Simulation summary

PET-MAD-S 1.6 (machine-learned potential) run on Hf2TiN2 (space group R-3m, #166) finished: single-crystal elastic constant C44 = 122.4 GPa, Hill-averaged Poisson ratio = 0.227, polycrystalline longitudinal elastic wave velocity v_l = 5.656 km/s, transverse wave speed c_T in a polycrystalline solid = 3.360 km/s, Debye temperature from elastic wave velocities = 472.4 K
DFT-r2SCAN run on open-framework elemental silicon (Si24) (space group Cmcm, #63), strained +3.38% in shear between [010] and [001] (remark: without LO-TO splitting) finished: ω_max(Γ) = 534 cm-1 [expt.: unstrained Si (diamond cubic, Fd-3m): highest zone-centre phonon 520.4 cm⁻¹ (Raman spectroscopy)]
PBEsol+D3(BJ) run on ordered AlAs0.2Sb0.8 (space group I-4, #82) (remark: doubtful: it includes the strain energy of another functional's geometry) finished: ΔH_f = -0.09 eV/atom
DFT-PBEsol run on CsRbK2ZnAs2 (space group R3m, #160) finished: mean atomic volume = 38.9 Å^3/atom